{"formula": "Ag2GeS3", "sg": "Cmc2_1", "xc": "HSE", "theoretical least direct gap [eV]": 1.81, "measured": "smallest direct gap 2.13 eV (powder, UV-vis diffuse reflectance)"}
{"formula": "beta-SnSe", "sg": "Cmcm", "xc": "HSE", "theoretical least direct gap [eV]": 0.68, "measured": "SnSe (orthorhombic, Pnma): smallest direct gap 1.2 eV (300 K)"}
{"formula": "BaTi2O5", "sg": "C2/m", "xc": "HSE", "theoretical least direct gap [eV]": 3.93}
{"formula": "BaIn2Br4", "sg": "Pmn2_1", "xc": "HSE", "theoretical least direct gap [eV]": 2.31}
{"formula": "CsSnVO4", "sg": "P3m1", "xc": "r²SCAN", "theoretical least direct gap [eV]": 3.43}
{"formula": "BaZnTh2N4", "sg": "P-3m1", "xc": "HSE", "theoretical least direct gap [eV]": 1.80}
{"formula": "KPbSnH", "sg": "P3m1", "xc": "HSE", "theoretical least direct gap [eV]": 0.49}
{"formula": "Pd3P2Se6S2", "sg": "P-3m1", "xc": "HSE", "theoretical least direct gap [eV]": 2.19}
{"formula": "In3AsSe3", "sg": "Pmm2", "xc": "r2SCANh", "theoretical least direct gap [eV]": 1.09, "density [g/cm³]": 5.21}
{"formula": "YAuO2", "sg": "P63/mmc", "xc": "HSE", "theoretical least direct gap [eV]": 3.65, "theoretical band gap with spin-orbit coupling [eV]": 3.36}
{"formula": "HgF2", "sg": "Pnma", "xc": "HSE", "theoretical least direct gap [eV]": 2.68}
{"formula": "WI6", "sg": "R-3", "xc": "HSE", "theoretical least direct gap [eV]": 0.12}